At the rev-vdW-DF2 level, tetradymite (Bi<sub>2</sub>STe<sub>2</sub>) (R-3m, rhombohedral) shows a cell volume per atom of 32.0 Å^3/atom. Experimentally, it has a volume of 32.48 Å³/atom (diffraction).
According to HSEsol, c-Na<sub>3</sub>PSe<sub>4</sub> has a cell volume per atom of 23.7 Å^3/atom.
According to HSE06, Li2MgH4 (Imma) has a calculated energy gap of 4.08 eV.
At the a fit to the RPA's screening (on r2SCAN's bands) level, cubic Cl<sub>4</sub>CsTl<sub>3</sub> (Im-3m, cubic) shows a range-separation parameter μ of 1.22 Å⁻¹.
According to PBEsol, orthorhombic BeEu<sub>2</sub>Si<sub>2</sub>Zn (Pmmn, orthorhombic) has a f-electron excitation energy to the unoccupied bands in the Hubbard-I approximation of 0.0 eV.
According to PBE, cubic LiMg<sub>2</sub>Tl (Fm-3m, cubic) has a volumetric mass density of 5.03 g/cm^3, a formation energy ΔE<sub>cp</sub> relative to the most competing phases of 17 meV/atom, a cohesive energy of the solid of 1.76 eV/atom and a DOS(E<sub>F</sub>) of 0.31 per eV per atom.
At the r²SCAN level, FeCl3 (Cm) shows a formation enthalpy of -1.05 eV/atom. In the lab, FeCl3 (R-3) shows a formation enthalpy of -96.4 kcal/mol (291 K).
At the r2SCAN+rVV10 level, orthorhombic CrO<sub>5</sub>V (Pmn2<sub>1</sub>, orthorhombic) shows a total magnetic moment per atom of 0.00 μB per atom.
According to r2SCAN+rVV10, LuYCu2Te4 (P2/m) has a volumetric mass density of 6.87 g/cm^3, a formation energy ΔE<sub>cp</sub> relative to the most competing phases of 26 meV/atom and a cohesive energy of the solid of 4.41 eV/atom.
According to PBEsol, tetragonal Cs<sub>2</sub>O (I4<sub>1</sub>/amd, tetragonal) has a total magnetic moment per atom of 0.00 μB per atom.
At the PBE level, CCr<sub>2</sub>Ge MAX phase shows a largest atom-resolved magnetic moment of 0.74 μB, a μ_0M_s of 0.00 T, an absolute spin polarisation at the Fermi level of 0.0 % and an energy of the lowest non-ferromagnetic order relative to the ferromagnetic state of -18 meV per magnetic atom.
According to r²SCAN, orthorhombic Ag<sub>3</sub>Ba<sub>2</sub>In<sub>3</sub>Pd<sub>4</sub> (Cmmm, orthorhombic) has a shear modulus of elasticity of 24 GPa and an elastic modulus of 64 GPa.
At the the RPA on formation and cohesion (on PBEsol's orbitals) level, cubic MgRu<sub>2</sub>Sb (Fm-3m, cubic) shows a ΔE<sub>f</sub>^RPA of -0.25 eV/atom and an E<sub>coh</sub> (RPA) of 4.51 eV/atom.
At the r²SCAN level, LuNi4Sb (F-43m) shows a cell volume per atom of 14.1 Å^3/atom.
At the r2SCAN+rVV10 level, monoclinic Br<sub>2</sub>HgSe<sub>6</sub> (C2/m, monoclinic) shows a total magnetic moment per atom of 0.00 μB per atom.
According to r2SCAN+D4, AuCl2 (C2/c) (no spin) has a calculated energy gap of 1.23 eV.
At the r²SCAN level, orthorhombic NaP (P2<sub>1</sub>2<sub>1</sub>2<sub>1</sub>, orthorhombic) shows a cell volume per atom of 21.2 Å^3/atom. In the lab, it shows a volume of 21.60 Å³/atom (diffraction).
According to PBE, La2MgHfO6 (I4/m) has a calculated energy gap of 3.49 eV.
At the diffusion Monte Carlo on cohesion (with LDA's fixed nodes, against r2SCAN) level, rock-salt MgSe (Fm-3m) shows a change in cohesive energy on going from DFT to diffusion QMC of -0.05 eV/atom.
According to PBE, orthorhombic N<sub>3</sub>Nb<sub>2</sub> (Pnma, orthorhombic) has a formation enthalpy of -0.91 eV/atom.
At the G0W0 with the Bethe-Salpeter equation (from r2SCAN) level, monoclinic KLiO<sub>6</sub>P<sub>2</sub> (C2, monoclinic) (remark: estimated for the indirect exciton, with the direct one at 8.22 eV) shows a calculated G0W0+BSE optical gap of 8.07 eV.
According to r²SCAN, CsCo2As2 (I4/mmm) has a cell volume per atom of 21.5 Å^3/atom.
At the HSE06 level, orthorhombic BeO<sub>6</sub>Si<sub>2</sub>Zn (C222, orthorhombic) shows a calculated minimum vertical gap between the valence and conduction bands of 6.48 eV.
According to PBE+U, Na2Mn2As2O7(AsO4) (C2) (element: Na) has an avg. E<sub>bind</sub> of Na in the lattice of 4.18 eV/atom, an average voltage for complete sodium deintercalation of 4.18 V and a volume change upon sodium uptake relative to the sodium-free structure of 8.7 %.
At the r²SCAN level, orthorhombic CaO<sub>6</sub>PbTc<sub>2</sub> (Pmn2<sub>1</sub>, orthorhombic) shows a calculated energy gap of 1.35 eV.
According to HSE06, monoclinic AgAl<sub>2</sub>Cl<sub>7</sub> (Cc, monoclinic) has a calculated minimum vertical gap between the valence and conduction bands of 5.52 eV.
At the an independent-particle absorption spectrum (r2SCAN, shifted to HSE06's gap) level, sodium silver nitrite (Cm, monoclinic) (gap: HSE06, wavelength: 589, thickness: 500) shows a calculated absorption onset relative to the band gap of 0.03 eV, a spread in the absorption edge across light polarizations of 0.02 eV, an α(589 nm) of 0.00 per μm, a theoretical maximum solar cell efficiency for a film 500 nm thick of 1.3 %, a n(589 nm) of 1.79 and a birefringence (λ = 589 nm) of 0.510.
At the r2SCAN+D4 level, triclinic CI<sub>2</sub>OPt (P-1, triclinic) shows a calculated minimum vertical gap between the valence and conduction bands of 1.90 eV.
According to a learned potential, which relaxed it where DFT didn't, tetragonal AuCs<sub>5</sub>Sn<sub>4</sub> (I-4, tetragonal) has a MLIP-optimized volume of 46.41 Å^3/atom, a MLIP formation energy of the MLIP-relaxed structure of -0.301 eV/atom and an E<sub>hull</sub> (ML potential only, no DFT relaxation) of 47 meV/atom.
According to PBE, cubic AuHfSc (F-43m, cubic) has a calculated energy gap of 0.00 eV.
According to PBE, monoclinic FeSi<sub>2</sub>U (P2<sub>1</sub>/m, monoclinic) (species: ice, start: crystal) has a first-step mass uptake from ice of 1.0 %.
According to r²SCAN, monoclinic BF<sub>2</sub>N<sub>2</sub>P (P2<sub>1</sub>, monoclinic) has a volumetric mass density of 2.63 g/cm^3, a formation energy ΔE<sub>cp</sub> relative to the most competing phases of 57 meV/atom and a cohesive energy of the solid of 5.16 eV/atom.